Computed values

* NaTaN2 (space group R-3m): PBE calculated band gap 1.28 eV
* B1 SrTe: GLLB-SC calculated band gap 3.33 eV [expt.: smallest direct gap 3.6 eV (optical spectroscopy)]
* ZnSe, -1.5% biaxial strain in the (001) plane: PBEsol calculated band gap 1.24 eV [expt.: ZnSe (F-43m): band gap 2.7 eV (p-type)]
* orthorhombic SiS2: HSE06@PBE calculated band gap 3.69 eV
* trigonal In2AlP2As (space group No. 156): GW (G0W0@PBE) calculated band gap 1.69 eV
* marcasite-type FeSe2 (space group Pnnm), at 6 GPa: HSE06 calculated band gap 1.53 eV [expt.: FeSe2 (Pnnm) at ambient pressure: band gap 0.9 eV]
* trigonal SiSe2 (space group No. 154): LDA calculated band gap 1.30 eV [expt.: SiSe2 (phase not stated): band gap 2.4 eV]
* RhCu (space group P3m1), on the lattice of AlCu: r2SCAN calculated band gap 0.00 eV
* AlB2-type HfB2 (space group P6/mmm), -0.8% uniaxial strain along [0001]: LDA (VWN) calculated band gap 0.00 eV [expt.: unstrained HfB2 (P6/mmm): band gap 0 eV (a metal, no gap)]
* tetragonal CdPbS2 (space group No. 115): rev-vdW-DF2 calculated band gap 1.02 eV
* cubic ZrN, +1% uniaxial strain along [110]: r2SCAN calculated band gap 0.00 eV [expt.: unstrained ZrN (Fm-3m): band gap 0 eV (a metal, no gap)]
* tetragonal BaPbW2O8 (space group No. 82): HSE06 calculated band gap 4.77 eV
* alpha-quartz SiO2 (space group No. 154): PBEsol calculated band gap 5.70 eV [expt.: band gap 8.9 eV (hexagonal, direct)]
* zinc-blende GaAs (space group F-43m): HSE06@PBE calculated band gap 1.25 eV [expt.: band gap 1.43 eV (zincblende)]
* rhombohedral LaHg (space group No. 166): WC calculated band gap 0.00 eV
* calcite LuBO3 (space group R-3c): mBJ calculated band gap 7.36 eV
* wurtzite AlN (space group P63mc), +2% biaxial strain in the (0001) plane, other dimensions held: GW (G0W0@PBE) calculated band gap 5.26 eV [expt.: unstrained AlN (wurtzite, P63mc): band gap 6.2 eV (298 K)]
* Sr4SO3 (space group Pm-3m): LAK calculated band gap 3.20 eV
* GaP: HSE06@PBE calculated band gap 2.22 eV [expt.: band gap 2.26 eV (approximate)]
* GeSi3 (space group P-4m2), -2.4% biaxial strain in the (001) plane: PBEsol calculated band gap 0.00 eV
* half-Heusler LiMgP: GW (G0W0@PBE) calculated band gap 2.45 eV [expt.: band gap 2.3 eV (cubic MgAgAs type (C1b, half-Heusler), powder, 300 K, UV-Vis diffuse reflectance)]
* rhombohedral CaCN2 (space group No. 166): HSE06@PBE calculated band gap 4.80 eV
* zinc-blende CdS (space group F-43m), -3.6% biaxial strain in the (001) plane: HSE06@PBE calculated band gap 1.97 eV [expt.: unstrained CdS (sphalerite, F-43m): band gap 2.42 eV (298 K)]
* tetragonal Li2ICl (space group No. 123): PBEsol calculated band gap 4.43 eV
* cubic LuTl3 (space group No. 221): PW91 calculated band gap 0.00 eV
* BN (space group F-43m): PBE calculated band gap 4.47 eV [expt.: band gap 6.27 eV (β, indirect)]
* zincblende ZnS, +2% uniaxial strain along [110]: PBE+D4+U calculated band gap 2.54 eV [expt.: unstrained ZnS (zinc blende, F-43m): band gap 3.68 eV (direct, bulk)]
* Al3PSb2 (space group I-4m2): HSE06@PBE calculated band gap 1.46 eV
* tetragonal AlB2N3 (space group No. 119), +0.8% biaxial strain in the (001) plane: MS2 calculated band gap 3.66 eV
* orthorhombic SiGe3O8 (space group No. 71): RPBE calculated band gap 2.21 eV
* vacancy-ordered double perovskite Rb2SnCl6, at 1.5 GPa: GW (G0W0@PBE) calculated band gap 4.85 eV [expt.: Rb2SnCl6 (Fm-3m) at ambient pressure: optical gap 4.42 eV (powder, diffuse reflectance)]
* cristobalite-like BPO4, +3% biaxial strain in the (100) plane: HSE06@PBE calculated band gap 9.02 eV